Computed values

## ferric borate (R-3c), fixed ScBO3 cell
PBEsol results
remark: without LO-TO splitting
highest zone-center phonon frequency: 1118 cm⁻¹

## AsIn3P2 (I-4m2), (100)-plane biaxial strain: +1.6%
r2SCAN results
lattice constant c: 18.19 Å
density: 4.894 g/cm³
mean distance to the nearest neighbour: 2.591 Å
shortest distance from As to its first shell of neighbours: 2.636 Å
longest distance from As to its first shell of neighbours: 2.651 Å
strain normal to the (100) plane: -1.022 %

## Cs6I4O (R-3c)
LAK results
mean electron effective mass: 0.37 electron masses

## cubic strontium dichloride, (001)-plane biaxial strain: +2%
CHGNet 0.3.0 (machine-learned potential) results
energy relative to the unstrained cell: 4.262 meV/atom
mean in-plane stress, positive in tension: 1.097 GPa

## AgNb3 (Pm-3m)
r2SCAN results
volume: 17.8 Å³ per atom

## BaCoOS (Cmcm), +1.5% [010] uniaxial strain
WC results
density of states within about 0.2 eV of the Fermi level: 0.626 states/eV per atom
spin polarisation near the Fermi level: -56.07 %
largest spin moment on one atom: 2.280 μB
expt.: unstrained BaCoOS (orthorhombic, BaZnSO type, Cmcm): ordered moment 2.75 μB (for Co, neutron powder diffraction)

## W3S5Te, sheet
PBEsol results
remark: doubtful
electron affinity: 3.44 eV

## rhombohedral elemental antimony (R-3m)
r2SCAN results
volume: 31.5 Å³ per atom
expt.: volume 29.96 Å³/atom (4 K, diffraction)

## PbHgSSe (Pmm2)
PBEsol results
density: 8.524 g/cm³
mean distance to the nearest neighbour: 2.737 Å
lattice constant a: 4.246 Å
lattice constant b: 5.654 Å
lattice constant c: 4.210 Å
mean distance from the Hg site to its 4 nearest neighbours: 2.755 Å

## Ga2NP (P3m1), fixed Al2NP cell
LDA results
lowest optical phonon at the zone centre (negative if imaginary): 83.12 cm⁻¹

## Sb2Te3 (R-3m)
optB88-vdW results
elastic constant C44: 13.98 GPa

## C4Ge3Si6Zr (R3m)
PBE results
density: 4.181 g/cm³
mean distance to the nearest neighbour: 2.077 Å
lattice constant a: 3.093 Å
lattice constant c: 75.58 Å
mean distance from the Zr site to its 10 nearest neighbours: 2.991 Å